Computed values

Calculations on rock-salt SnTe in Fm-3m with GGA-PBEsol yield a cell parameter a of 6.290 Å, a ρ of 6.573 g/cm3 and a nearest-neighbor distance averaged over all atoms of 3.145 Å. In experiments on it, a = 6.31 Å (single crystal, single-crystal X-ray diffraction) and the density is 6.48 g/cm³.